UCuP2 (space group I4/mmm) | r2SCAN | formation energy: -0.8 eV/atom
Hf6NiPd2 (space group I4/mcm) | PBE | volume: 19 Å³/atom
CsFeSe2 (space group I-4m2) | r2SCAN+rVV10 | formation energy: -0.9 eV/atom
Ag2BiTeI3 (space group Amm2) | r2SCAN+D4 | magnetic moment: 0.0 μB/atom
WO2Cl2 (space group Fmm2) | r2SCAN | formation energy: -1.8 eV/atom [experimental value: WO2Cl2 (phase not stated): formation enthalpy = -187.2 kcal/mol]
Hf2Cu5In (space group R-3m) | r2SCAN | shear modulus: 43 GPa | Young's modulus: 116 GPa
Ba2NiFeO6 (space group P4/mmm) | r2SCAN | magnetic moment: 0.5 μB/atom
CsVOF3 (space group P4mm) | r2SCAN+rVV10 | largest atomic moment: 0.73 μB | magnetisation: 0.00 T | lead of parallel spins over the best other order: -27 meV per magnetic atom
Li3N (space group P6/mmm), start: r²SCAN | GW (G0W0@r2SCAN) | theoretical band gap: 2.3 eV [experimental value: band gap = 2.2 eV (300 K)]
La3Zn8 (space group Immm) | PBE | density: 6.42 g/cm³ | cohesive energy: 2.29 eV/atom | states at Fermi level: 1.09 per eV per atom
BaBiO2I (space group P4/mmm) | r2SCAN+rVV10 | volume: 24 Å³/atom [experimental value: BaBiO2I (Cmcm): volume = 24.69 Å³/atom (diffraction)]
NaCuMnSe2 (space group P21/m) | r2SCAN | formation energy: -0.8 eV/atom